Simulation summary

AlGa3O6 (space group R3) by PBE => static k value 14.8
rock-salt zinc sulphide (space group Fm-3m) by PET-MAD-S 1.6+D3(BJ) (machine-learned potential) => relative energy vs. the P63/mmc polymorph 3.48 meV per atom
orthorhombic Al2CuRu (space group Cmme), [010], [001] shear strain component = +3% by PBE => average nearest-neighbour interatomic distance 2.557 Å, minimum first-shell coordination distance d_min of Ru 2.568 Å, longest center-to-vertex distance in the Ru coordination polyhedron 3.190 Å
monoclinic ordered PtPdGe0.5Si1.5 (space group Pm), -1.6% (001) biaxial strain by PBEsol => unit cell dimension a 5.511 Å, cell parameter along the b axis 3.520 Å, lattice parameter c 6.122 Å, ρ_calc 10.62 g/cc, average nearest-neighbour interatomic distance 2.424 Å, minimum first-shell coordination distance d_min of Ge 2.469 Å
cubic double perovskite strontium nickel tungstate by HSE06 => calculated energy band gap 3.69 eV [measured: Sr2NiWO6 (I4/m): optical gap 3.17 eV (from a Tauc plot for direct transitions, at room temperature, by diffuse reflectance, on a powder)]
orthorhombic GaPt2Sb (space group Pmn2_1) by PBEsol => longest center-to-vertex distance in the Sb coordination polyhedron 2.811 Å
rhombohedral CaMgOS (space group R3m), at a pressure of 5 GPa by HSE06@PBE => calculated energy band gap 3.42 eV
orthorhombic AlO3V (space group Pnma) by PBE (remark: doubtful: it includes the strain energy of another functional's geometry) => heat of formation -2.52 eV per atom